First-principles data

r²SCAN gives CoF4 (Cmc21) a maximum on-site magnetic moment of 3.13 μ_B, a saturation magnetic polarisation Js of 0.68 T and a ferromagnetic stabilization energy relative to the lowest competing magnetic order of 0.0 meV per magnetic atom.
r2SCAN+U predicts that CrFeMn2O6 (Ibca, #73) has a maximum on-site magnetic moment of 3.95 μ_B, a saturation magnetic polarisation Js of 0.22 T and a ferromagnetic stabilization energy relative to the lowest competing magnetic order of -37 meV per magnetic atom.
r²SCAN gives EuGa2 (Immm, #71) a maximum on-site magnetic moment of 6.82 μ_B, a saturation magnetic polarisation Js of 1.23 T, a magnitude of the spin polarization at the Fermi level of 80 % and a ferromagnetic stabilization energy relative to the lowest competing magnetic order of 19 meV per magnetic atom.
r2SCANh gives MgO2Ti (Cm, #8) a maximum on-site magnetic moment of 1.10 μ_B and a saturation magnetic polarisation Js of 0.00 T.
Experiment gives Co2SnZr (Fm-3m) a saturation moment per atom of 0.378 μB (at 4.2 or 5 K). r²SCAN predicts that L21 Co2SnZr has a maximum on-site magnetic moment of 1.25 μ_B, a saturation magnetic polarisation Js of 0.38 T, a magnitude of the spin polarization at the Fermi level of 100 % and a ferromagnetic stabilization energy relative to the lowest competing magnetic order of 119 meV per magnetic atom.
r2SCAN+U predicts that rhombohedral LaNiO3 has a maximum on-site magnetic moment of 1.19 μ_B, a saturation magnetic polarisation Js of 0.20 T and a magnitude of the spin polarization at the Fermi level of 100 %.
r2SCAN+U gives Ac2Na2O10V3 (I4mm, #107) (remark: the magnetic order is undecided) a maximum on-site magnetic moment of 1.02 μ_B, a saturation magnetic polarisation Js of 0.00 T, a magnitude of the spin polarization at the Fermi level of 0.0 % and a ferromagnetic stabilization energy relative to the lowest competing magnetic order of -8 meV per magnetic atom.
r2SCAN+U gives CoF6Mg (P-31c, #163) a maximum on-site magnetic moment of 0.89 μ_B, a saturation magnetic polarisation Js of 0.00 T and a ferromagnetic stabilization energy relative to the lowest competing magnetic order of -1 meV per magnetic atom.
When FeF3 (R-3c) is measured, the saturation magnetisation is 0.004 T (300 K, weak net moment of antiferromagnet). When FeF3 (pyrochlore, Fd-3m) is measured, the ordered moment is 3.32 μB (for Fe, neutron diffraction). r2SCAN+U gives FeF3 (P63/mmc) a maximum on-site magnetic moment of 4.06 μ_B, a saturation magnetic polarisation Js of 0.00 T and a ferromagnetic stabilization energy relative to the lowest competing magnetic order of -181.7 meV per magnetic atom.
Experimentally, SrCrO3 (tetragonal perovskite, P4/mmm) has an ordered moment of 0.8 μB (for Cr, minority tetragonal phase). PBEsol predicts that cubic strontium chromite has a maximum on-site magnetic moment of 1.32 μ_B, a saturation magnetic polarisation Js of 0.00 T, a magnitude of the spin polarization at the Fermi level of 0.0 % and a ferromagnetic stabilization energy relative to the lowest competing magnetic order of -170 meV per magnetic atom.
r²SCAN predicts that Na2O6V3 (Cm, #8) has a maximum on-site magnetic moment of 1.31 μ_B, a saturation magnetic polarisation Js of 0.47 T and a ferromagnetic stabilization energy relative to the lowest competing magnetic order of 0.0 meV per magnetic atom.
r²SCAN gives Cs2Fe3NaO6 (P2_1, #4) a maximum on-site magnetic moment of 3.53 μ_B, a saturation magnetic polarisation Js of 0.00 T and a ferromagnetic stabilization energy relative to the lowest competing magnetic order of -469 meV per magnetic atom.
r²SCAN gives B4FeTa (Cmmm, #65) a maximum on-site magnetic moment of 0.72 μ_B, a saturation magnetic polarisation Js of 0.18 T, a magnitude of the spin polarization at the Fermi level of 26 % and a ferromagnetic stabilization energy relative to the lowest competing magnetic order of 6 meV per magnetic atom.
In the lab, Fe2O3 (maghemite (γ)) shows a saturation magnetisation of 0.528 T. In the lab, Fe2O3 (α, corundum, R-3c) shows an ordered moment of 5 μB (for Fe, approximate, neutron diffraction). r2SCAN+U+rVV10 gives Fe2O3 (Cmc21) a maximum on-site magnetic moment of 3.63 μ_B, a saturation magnetic polarisation Js of 0.00 T and a ferromagnetic stabilization energy relative to the lowest competing magnetic order of -335.4 meV per magnetic atom.
Experimentally, FeTiO3 (ilmenite, R-3) has an ordered moment of 4 μB (for Fe). r2SCAN+U+rVV10 gives FeTiO3 (ferrous titanate) (Cc, #9) a maximum on-site magnetic moment of 3.39 μ_B, a saturation magnetic polarisation Js of 0.00 T and a ferromagnetic stabilization energy relative to the lowest competing magnetic order of -23.7 meV per magnetic atom.
r²SCAN gives NaPd8 (I4/mmm) (remark: the magnetic order is undecided) a maximum on-site magnetic moment of 0.07 μ_B, a saturation magnetic polarisation Js of 0.05 T, a magnitude of the spin polarization at the Fermi level of 1 % and a ferromagnetic stabilization energy relative to the lowest competing magnetic order of 0.0 meV per magnetic atom.
r²SCAN predicts that Ba2Mo5NO8 (P4/mmm, #123) has a maximum on-site magnetic moment of 0.94 μ_B, a saturation magnetic polarisation Js of 0.00 T, a magnitude of the spin polarization at the Fermi level of 0.0 % and a ferromagnetic stabilization energy relative to the lowest competing magnetic order of -26.4 meV per magnetic atom.
r²SCAN predicts that GdPtSn (F-43m, #216) has a maximum on-site magnetic moment of 7.14 μ_B, a saturation magnetic polarisation Js of 1.22 T, a magnitude of the spin polarization at the Fermi level of 63 % and a ferromagnetic stabilization energy relative to the lowest competing magnetic order of 24 meV per magnetic atom.
r²SCAN predicts that Fe3Ta (P4/mmm, #123) has a maximum on-site magnetic moment of 2.28 μ_B, a saturation magnetic polarisation Js of 1.13 T, a magnitude of the spin polarization at the Fermi level of 81 % and a ferromagnetic stabilization energy relative to the lowest competing magnetic order of 30 meV per magnetic atom.
r2SCAN+U+rVV10 gives Cl9Na7O2V2 (Immm, #71) a maximum on-site magnetic moment of 1.56 μ_B, a saturation magnetic polarisation Js of 0.00 T and a ferromagnetic stabilization energy relative to the lowest competing magnetic order of -13 meV per magnetic atom.
r²SCAN gives GdIr (Pm-3m, #221) a maximum on-site magnetic moment of 7.10 μ_B, a saturation magnetic polarisation Js of 1.95 T and a magnitude of the spin polarization at the Fermi level of 1 %.
r2SCAN+U predicts that NiAc2TcO6 (P21/c) has a maximum on-site magnetic moment of 1.70 μ_B, a saturation magnetic polarisation Js of 0.00 T and a ferromagnetic stabilization energy relative to the lowest competing magnetic order of -1 meV per magnetic atom.
PBE predicts that Fe6SiP (P4/mmm) has a maximum on-site magnetic moment of 2.60 μ_B, a saturation magnetic polarisation Js of 1.28 T, a magnitude of the spin polarization at the Fermi level of 1 % and a ferromagnetic stabilization energy relative to the lowest competing magnetic order of 55 meV per magnetic atom.
r²SCAN predicts that Li3Mo6S8 (R3) (remark: the magnetic order is undecided) has a maximum on-site magnetic moment of 0.09 μ_B, a saturation magnetic polarisation Js of 0.04 T, a magnitude of the spin polarization at the Fermi level of 63 % and a ferromagnetic stabilization energy relative to the lowest competing magnetic order of 3 meV per magnetic atom.
r2SCAN+U+rVV10 gives Br4CrFe (Pc, #7) a maximum on-site magnetic moment of 3.61 μ_B, a saturation magnetic polarisation Js of 0.00 T and a ferromagnetic stabilization energy relative to the lowest competing magnetic order of -6.2 meV per magnetic atom.
In experiments on AlFeNiO4 (spinel, Fd-3m), the saturation magnetisation is 0.09 T. r2SCAN+U predicts that AlFeNiO4 (P4_122, #91) has a maximum on-site magnetic moment of 4.01 μ_B, a saturation magnetic polarisation Js of 1.17 T and a ferromagnetic stabilization energy relative to the lowest competing magnetic order of 3 meV per magnetic atom.
r2SCAN+U predicts that Ni3O19Si8 (P1, #1) (remark: the magnetic order is undecided) has a maximum on-site magnetic moment of 1.68 μ_B and a saturation magnetic polarisation Js of 0.16 T.
r²SCAN predicts that Cu3Mg2Mn (R3m, #160) has a maximum on-site magnetic moment of 4.25 μ_B, a saturation magnetic polarisation Js of 0.54 T, a magnitude of the spin polarization at the Fermi level of 8 % and a ferromagnetic stabilization energy relative to the lowest competing magnetic order of 49.8 meV per magnetic atom.
r2SCAN+U+rVV10 predicts that Cl9Cs3W2 (R3m, #160) has a maximum on-site magnetic moment of 1.78 μ_B, a saturation magnetic polarisation Js of 0.00 T and a ferromagnetic stabilization energy relative to the lowest competing magnetic order of -104 meV per magnetic atom.
Measurements on LaVO3 (distorted perovskite, Pnma) find an ordered moment of 1.3 μB (for V, neutron scattering). r2SCAN+U predicts that LaVO3 (I4/mcm) has a maximum on-site magnetic moment of 1.44 μ_B, a saturation magnetic polarisation Js of 0.00 T and a ferromagnetic stabilization energy relative to the lowest competing magnetic order of -16 meV per magnetic atom.
r²SCAN gives Ag6Mg2Ni3O8 (P2/m, #10) (remark: the magnetic order is undecided) a maximum on-site magnetic moment of 1.64 μ_B, a saturation magnetic polarisation Js of 0.00 T, a magnitude of the spin polarization at the Fermi level of 0.0 % and a ferromagnetic stabilization energy relative to the lowest competing magnetic order of -1 meV per magnetic atom.
r2SCAN+U predicts that Cs7F11Fe2 (I4/mmm, #139) has a maximum on-site magnetic moment of 3.45 μ_B, a saturation magnetic polarisation Js of 0.00 T and a ferromagnetic stabilization energy relative to the lowest competing magnetic order of -5.7 meV per magnetic atom.